Calculated properties

Mo2Co3Si (space group P63/mmc) by GGA-PBEsol (remark: doubtful: two programs disagree under PBEsol) => density of electronic states g(E) within roughly 0.4 eV on either side of the Fermi level 1.155 states/eV per atom
intermetallic Ni$_{2}$Pd$_{8}$Ga (space group C2/m, monoclinic), (110)-layered antiferromagnetic order by OFR2 => density of electronic states g(E) within roughly 0.4 eV on either side of the Fermi level 1.240 states/eV per atom, maximum site-projected spin moment 0.761 μ_B
CuTa$_{2}$O$_{6}$ (copper tantalum oxide) (space group Cmmm, orthorhombic) by GGA-PBEsol => density of electronic states g(E) within roughly 0.4 eV on either side of the Fermi level 0.263 states/eV per atom, spin polarisation near the Fermi level -75.39 %, maximum site-projected spin moment 0.622 μ_B, ΔE relative to the P42/mnm configuration 35.92 meV atom⁻¹
AlB2-type MnB$_{2}$, sheared by +3.38% between the [1$\bar{1}$00] and [0001] axes by SCAN => density of electronic states g(E) within roughly 0.4 eV on either side of the Fermi level 0.147 states/eV per atom, maximum site-projected spin moment 3.050 μ_B [measured: unstrained MnB2 (P6/mmm): ordered moment = 2.6 μB (powder, for Mn, neutron diffraction)]
La3TiSb5 (space group P63/mcm), -3% uniaxial strain along [11-20] by LAK (remark: doubtful) => density of electronic states g(E) within roughly 0.4 eV on either side of the Fermi level 0.366 states/eV per atom
intermetallic TiRuPtZn (space group F$\bar{4}$3m, cubic) by LDA => density of electronic states g(E) within roughly 0.4 eV on either side of the Fermi level 0.217 states/eV per atom
MoSeTe (space group Pm), -1% biaxial strain in the (001) plane by optB88-vdW => density of electronic states g(E) within roughly 0.4 eV on either side of the Fermi level 0.317 states/eV per atom
intermetallic Co$_{5}$Al$_{6}$ (space group Immm, orthorhombic) by r²SCAN+rVV10 => density of electronic states g(E) within roughly 0.4 eV on either side of the Fermi level 0.397 states/eV per atom